DFT results

Within AM05, a neutral silver interstitial in Ag<sub>5</sub>InF<sub>8</sub> in C2/m (pure-element reservoirs, 28-atom supercell) (remark: doubtful: the cells may differ in a second way, such as a distortion that only some of them made, so their differences needn't come from the stated change) is found to have a formation energy of 0.45 eV.

Within GGA-PBEsol, KInSe in Cmcm is found to have a bulk modulus K of 26 GPa.

A neutral Fr vacancy in FrSnBr3 in Pm-3m (35-atom cell, from the pure elements) was studied in HSE06 (remark: doubtful: it includes the strain energy of another functional's geometry), where its formation energy equals 3.55 eV.

Within SOGGA, In substituting for Zn in MnNi6Zn in P4/mmm (1 in 4) is found to have an average DOS within approximately ±0.4 eV of the Fermi level of 1.180 states/eV per atom, a spin polarization near the Fermi level of -4.49 %, a net spin magnetization integrated over the cell of 21.28 Bohr magnetons and a maximum site-projected spin moment of 3.059 Bohr magnetons.

Within r2SCAN+D3(BJ), the (100) surface plane of Rb<sub>2</sub>PdH<sub>4</sub> in P4<sub>2</sub>/mnm (film thickness 11.6 Å) is found to have a specific surface energy of 0.28 J m-2.

Platinum substituting for magnesium in anti-bixbyite Mg<sub>3</sub>N<sub>2</sub> (1 of 24 replaced) was studied in HSE06 (remark: doubtful: the result may have an error that comes from the set-up or the analysis), where its mean dopant-site bond length (CN = 4) equals 2.221 Å.

Within r²SCAN, a neutral missing nickel atom (site 2 of 2) in MgNi<sub>4</sub>O<sub>8</sub> in R-3m (26-atom simulation cell) is found to have a mean outward relaxation of the nearest neighbours around the defect of 0.057 Å and a largest host-atom relaxation distance of 0.061 Å.

The (010) surface plane of Ti<sub>5</sub>In in Amm2 (film thickness 8.8 Å) was studied in r2SCAN+D3(BJ), where its specific surface energy equals 2.16 J m-2.

Within GGA-PBEsol, a neutral lithium interstitial in RuTlTeO<sub>6</sub> in P312 (27-atom simulation cell) is found to have an average DOS within approximately ±0.4 eV of the Fermi level of 0.400 states/eV per atom, a spin polarization near the Fermi level of -23.39 %, a net spin magnetization integrated over the cell of 3.457 Bohr magnetons and a maximum site-projected spin moment of 0.798 Bohr magnetons.

The (110) surface plane of MgPtNiAl in F-43m (film thickness 17.0 Å) was studied in r²SCAN, where its vacuum work function equals 4.42 eV.

Experiment gives Ni0.5Pt0.5 (alloy, Fm-3m) an ordered moment of 0.28 μB (for Ni, magnetic diffuse neutron scattering). NiPt in Pmc2<sub>1</sub> was studied in HSE06, where its average DOS within approximately ±0.4 eV of the Fermi level equals 0.330 states/eV per atom, its spin polarization near the Fermi level equals -33.95 % and its maximum site-projected spin moment equals 1.321 Bohr magnetons.

Mn<sub>2</sub>Fe in C2/c was studied in vdW-DF-cx, where its average DOS within approximately ±0.2 eV of the Fermi level equals 1.056 states/eV per atom.

Within HSE06, the (11-20) surface plane of CsIF<sub>6</sub> in R-3 (film thickness 12.2 Å) is found to have a specific surface energy of -0.03 J m-2.

Within HSE06, the neutral tellurium vacancy (4-fold site) in monoclinic RuFeTe4 in #10 (24-atom cell) is found to have a calculated largest spacing between adjacent energy levels near the Fermi level of 0.626 eV and a calculated HOMO-LUMO gap of 0.626 eV.

Within vdW-DF-cx, SrCa<sub>4</sub>MgO<sub>6</sub> in C2/m (remark: doubtful: it includes the strain energy of another functional's geometry) is found to have a heat of formation of -3.15 eV/atom.

Within GGA-PBEsol, Ca2Bi2O4IBr in Pm is found to have a reciprocal of the direction-averaged inverse hole effective mass of 1.734 m₀ and a formation energy referenced to the Cmcm phases of CaBiO<sub>2</sub>I and CaBiO<sub>2</sub>Br of 3.456 meV atom⁻¹.

Pd<sub>4</sub>AgAu<sub>2</sub> in C2/c was studied in PET-OMAD-S (machine-learned potential), where its transverse sound velocity v<sub>t</sub> of the polycrystalline aggregate equals 1.779 km/s and its Debye temperature derived from elastic moduli equals 239.9 K.

A neutral silver antisite on the platinum site (6-fold site) in Pt<sub>7</sub>Ag<sub>6</sub> in R-3m (Ag-rich environment, 52 atoms per supercell) was studied in vdW-DF-cx (remark: doubtful: it includes the strain energy of another functional's geometry), where its formation energy equals 0.56 eV.

The (100) surface of IrPt2B2 in C2/m (12.1 Å film) was studied in WC (remark: doubtful: it includes the strain energy of another functional's geometry), where its specific surface energy equals 2.02 J m-2.

Within AM05, the (001) surface plane of FePt<sub>2</sub>Ni<sub>6</sub> in C2/m (film thickness 21.6 Å) is found to have a net magnetization of 0.81 Bohr magnetons per atom.

Bismuth substituting for tellurium (site 3 of 3) in CdZn<sub>3</sub>SeTe<sub>3</sub> in R3m (1 of 12 replaced) was studied in r2SCAN+rVV10, where its ΔE<sub>sub</sub> equals 2.06 eV.

Within HSE06, InGa2N2As in Imm2 is found to have an average DOS within approximately ±0.2 eV of the Fermi level of 0.073 states/eV per atom.

Ge<sub>2</sub>SnSiC<sub>6</sub> in Cm was studied in GGA-PBEsol, where its heat of formation equals 0.76 eV/atom.

Within r2SCAN+D3(BJ), a neutral missing tellurium atom (site 8 of 8) in Ti<sub>2</sub>Pd<sub>3</sub>Te<sub>8</sub>Se<sub>2</sub> in P3m1 (45-atom simulation cell) is found to have an average DOS within approximately ±0.4 eV of the Fermi level of 0.557 states/eV per atom.

Within r2SCAN+rVV10, gallium substituting for zinc in FeZnO<sub>3</sub> in R-3 (1 of 8 replaced) (remark: doubtful: the cells may differ in a second way, such as a distortion that only some of them made, so their differences needn't come from the stated change) is found to have an average DOS within approximately ±0.4 eV of the Fermi level of 0.230 states/eV per atom, a spin polarization near the Fermi level of 49.52 % and a maximum site-projected spin moment of 3.940 Bohr magnetons.

Within PBEsol+DMFT, Fe substituting for As in Cu3AsSe4 in I-42m (1 in 4) is found to have a largest screened d-shell local moment in the paramagnetic phase of 2.960 Bohr magnetons and a largest instantaneous d-shell magnetic moment of 3.122 Bohr magnetons.

Within r2SCAN+rVV10, RuPt<sub>2</sub>O<sub>6</sub> in P-31m is found to have a net magnetization of 0.22 Bohr magnetons per atom.

Within r2SCAN+rVV10, tungsten substituting for scandium in CsCl-type ScCo (1 of 16 replaced) (remark: doubtful: the moment doesn't fit the electron count, so bands are partly filled on this k-mesh) is found to have a calculated HOMO-LUMO gap of 0.000 eV.

Within MS-B86bl, Hf<sub>3</sub>RhAu<sub>2</sub>Al<sub>3</sub> in P-62m (remark: doubtful: it includes the strain energy of another functional's geometry) is found to have a heat of formation of -0.81 eV/atom.

Within r²SCAN, a neutral missing selenium atom (3-fold site) in Cs<sub>2</sub>Li<sub>2</sub>ThSe<sub>4</sub> in C2/m (27-atom simulation cell) is found to have a mean outward relaxation of the nearest neighbours around the defect of -0.013 Å and a largest host-atom relaxation distance of 0.072 Å.

Within HSE12, a sheet of AlB3N2P2 in Cm (1 layer) is found to have an optical absorption of the free-standing film at λ = 589 nm of 0.000 % and an optical absorption of the free-standing film at λ = 193 nm of 14.48 %.

Tin substituting for boron in Mg<sub>3</sub>BN<sub>3</sub> in P4/mmm (1 of 4 replaced) was studied in r²SCAN, where its net spin magnetization integrated over the cell equals 1 Bohr magnetons and its maximum site-projected spin moment equals 0.129 Bohr magnetons.